Calculations on copper nickel oxide (CuNi2O4) in Fd-3m, #227 (ε_biax = +1.6% in the (001) plane) with GGA-PBEsol yield a density ρ of 6.122 g cm⁻³, an average nearest-neighbor distance of 1.908 Å, a shortest bond length from O to its first coordination sphere of 1.902 Å and a longest O bond length in the first coordination shell of 1.944 Å.
Calculations on the Fe-Pt-Ni compound Fe2Pt3Ni3 in Pmm2, #25 with GGA-PBEsol yield a spin polarization ratio near the Fermi energy of -54.25 % and a maximum local spin moment of 3.067 Bohr magnetons.
With DFT-LDA, we obtain for ordered In0.75Al0.25P in P-4m2, #115 a B_0 of 75 GPa.
With GGA-PBE, we obtain for CsPbClI2 in Pmmm an aggregate shear-wave velocity V_S of 0.928 km s⁻¹ and a Debye temperature (elastic) of 87.27 K.
With GGA-PBEsol, we obtain for the Lu-Y-Au compound LuYAu6 in R-3m, #166 an enthalpy of formation of -0.67 eV per atom.
With DFT-LDA, we obtain for Sb in Pm-3m, #221 an electronic DOS in a window of about ±0.4 eV centered on the Fermi energy of 0.501 states/eV per atom.
As measured, unstrained FeAl (Pm-3m) has a volume of 12.32 Å³/atom (diffraction). Calculations on CsCl-type FeAl (ε_biax = +1.2% in the (001) plane) with GGA-PBE yield a volume of 12.0 Å3/atom.
With PBEsol+D3, we obtain for indium gallium antimonide (In2GaSb3) in Imm2, #44 a calculated E_g of 0.00 eV.